DFT results

| crystal | space group | system | theory | remark | result | experiment |
|---|---|---|---|---|---|---|
| Pt2Si | Pnma | - | LDA | - | density of states within about 0.4 eV of the Fermi level 0.165 states/eV per atom | - |
| rhombohedral MoS2 | - | -0.75% isotropic strain within the (0001) plane | PBE+D3(BJ) | - | energy relative to the unstrained cell 1.903 meV/atom; mean in-plane stress, positive in tension -2.178 GPa | - |
| GaAl2As3 | P3m1 | - | GFN1-xTB (tight binding) | - | volume 22.4 Å³/atom | - |
| Ag3Ni2In | P-6m2 | +2% biaxial strain in the (0001) plane, other dimensions held | SevenNet-l3i5 (machine-learned potential) | - | energy relative to the unstrained cell 8.770 meV/atom; mean in-plane stress, positive in tension 4.030 GPa | - |
| ZrGe3O8 | C222 | -3% biaxial strain in the (100) plane | rigid-ion Morse (force field) | - | energy relative to the unstrained cell 22.02 meV/atom; mean in-plane stress, positive in tension -10.75 GPa | - |
| BaCu2PBr | I4mm | - | PBE | - | formation energy -0.77 eV/atom | - |
| GdYN2 | P-6m2 | - | HSEsol | - | magnetic moment 1.75 μB/atom | - |
| MoSeTe | - | 2D slab | HSE06 | doubtful | ionization potential 4.84 eV | - |
| La2ScGaO6 | P4/mmm | - | r²SCAN | - | electron effective mass 0.62 m_e | - |
| Co3IrSi8 | Cmmm | - | SevenNet-l3i5 (machine-learned potential) | - | shear modulus (Hill average) 25.57 GPa; Young's modulus (Hill average) 72.96 GPa | - |
| Ge3Si7 | R3m | - | Tersoff (force field) | without LO-TO splitting | highest zone-center phonon 519 cm-1 | Ge3Si7 (alloy, Fd-3m): highest zone-centre phonon = 499 cm⁻¹ (film, Raman) |
| Ga3InO6 | Cm | - | SCAN | - | calculated smallest direct gap 2.182 eV | In0.5Ga1.5O3 (alloy, monoclinic beta-Ga2O3 type (dominant), C2/m): band gap = 4.55 eV (film) |